First-principles data

When AgPd(IO3)3 (space group P-1) is calculated with LAK, the lattice parameter a is 7.497 Å, the lattice parameter b is 8.063 Å, the cell parameter along the c axis is 8.748 Å, the angle between the b and c axes is 63.43 degrees, the β angle is 76.66 degrees and the γ is 82.60 degrees.
When Fe3Al2Si4 (space group Cmcm) is calculated with OFR2, the lattice parameter a is 3.624 Å, the lattice parameter b is 12.123 Å and the cell parameter along the c axis is 9.983 Å. As measured, it has a = 3.669, b = 12.385, c = 10.147 Å (293 K, diffraction, on the paper's own axes).
We ran vdW-DF-cx on SrMn2As2 (space group P-3m1) and found that its lattice parameter a is 4.158 Å and its cell parameter along the c axis is 7.186 Å. Experimentally, it has a = 4.296, c = 7.3 Å (trigonal CaAl2Si2-type, 300 K, hexagonal setting, powder XRD Rietveld).
When Ga4SnSe7 (space group Pc) is calculated with HSE06+D3 (remark: D3 may have made this false), the lattice parameter a is 7.539 Å, the lattice parameter b is 6.586 Å, the cell parameter along the c axis is 12.907 Å and the β angle is 106.53 degrees. In the lab, it shows a = 7.577, b = 6.666, c = 13.023 Å (293 K, X-ray diffraction, on the paper's own axes).
When zinc-blende ZnS (space group F-43m) is calculated with OFR2, the lattice parameter a is 5.357 Å. Experiment gives it a = 5.43 Å (zinc blende).
When K2O2 (space group Cmce) is calculated with r2SCAN+D4, the lattice parameter a is 6.680 Å, the lattice parameter b is 6.941 Å and the cell parameter along the c axis is 6.428 Å. Experimentally, it has a = 6.736, b = 7.001, c = 6.479 Å (diffraction, on the paper's own axes).
We ran GGA-PBE on MgCu2 Laves phase and found that its lattice parameter a is 7.041 Å. In experiments on it, a = 7.04 Å (Cu2Mg type (C15)).
We ran B3LYP on EuF2 (space group Fm-3m) and found that its lattice parameter a is 5.899 Å. In the lab, EuF2 (Fm-3m) shows a = 5.835 Å (CaF2 type, powder, 303 K, X-ray diffraction).